Zn2CdCaTe4 (space group P-4m2, no. 115) was studied in PET-OMat-S (machine-learned potential) (remark: without LO-TO splitting), where its ω_max(Γ) equals 228 cm^-1.
Ga3GdO6 (space group R3, no. 146) (uniaxially strained by -2.4% along [0001]) was studied in DFT-HSE06 (remark: without LO-TO splitting), where its ω_max(Γ) equals 711 cm^-1.
Within DFT-r2SCAN, Zn2MgAs2 (space group P-3m1, no. 164) (in the unit cell of MgZn2P2) (remark: without LO-TO splitting) is found to have an ω_max(Γ) of 271 cm^-1.
As measured, HgTe (zinc blende, F-43m) has a highest zone-centre phonon of 116 cm⁻¹ (film, 1.5 K, resonant Raman scattering). HgTe (mercury telluride) (space group F-43m, no. 216) (-1.5% (001) biaxial strain) was studied in MACE-MPA-0 (machine-learned potential) (remark: without LO-TO splitting), where its ω_max(Γ) equals 100 cm^-1.
Experimentally, unstrained BN (hexagonal, AA' stacking, P63/mmc) has a highest zone-centre phonon of 1366 cm⁻¹ (Raman spectroscopy). h-boron nitride (space group P63/mmc, no. 194) (applied [0001]–[1-100] shear of +4.5%) was studied in r2SCAN+rVV10 (remark: doubtful: the differences between the cells may be largely numerical noise or rounding; without LO-TO splitting), where its ω_max(Γ) equals 1370 cm^-1.
Within DFT-PBEsol, MgSb4O8 (space group P-1, no. 2) (in the unit cell of MgBi4O8) (remark: without LO-TO splitting) is found to have an ω_max(Γ) of 579 cm^-1.
Within DFT-PBEsol, Pb2SnS3 (space group Immm) (remark: without LO-TO splitting) is found to have an ω_max(Γ) of 207 cm^-1.
Within DFT-PBEsol, Au3YP (space group P4mm, no. 99) (remark: without LO-TO splitting) is found to have an ω_max(Γ) of 358 cm^-1.
Within DFT-PBEsol, AlGa5Sb6 (space group P31m, no. 157) (remark: without LO-TO splitting) is found to have an ω_max(Γ) of 303 cm^-1.
AgLaMg4 (space group P4/mmm, no. 123) was studied in WC (remark: without LO-TO splitting), where its ω_max(Γ) equals 261 cm^-1.
Within DFT-PBEsol, Ru3Pt (space group Pm-3m, no. 221) (remark: without LO-TO splitting) is found to have an ω_max(Γ) of 194 cm^-1.
Within DFT-HSE06, B2 potassium hydride (remark: without LO-TO splitting) is found to have an ω_max(Γ) of 395 cm^-1.
CuCo2Nb (space group Fm-3m, no. 225) (-0.75% (001) biaxial strain) was studied in DFT-r2SCAN (remark: without LO-TO splitting), where its ω_max(Γ) equals 254 cm^-1.
TaHfSe2Te2 (space group P-3m1, no. 164) was studied in rVV10 (remark: without LO-TO splitting), where its ω_max(Γ) equals 217 cm^-1.
Pt2NbCd (space group P4/mmm, no. 123) was studied in SevenNet-0 (machine-learned potential) (remark: without LO-TO splitting), where its ω_max(Γ) equals 143 cm^-1.
Within DFT-PBEsol, AuGeAs (space group P3m1) (remark: without LO-TO splitting) is found to have an ω_max(Γ) of 153 cm^-1.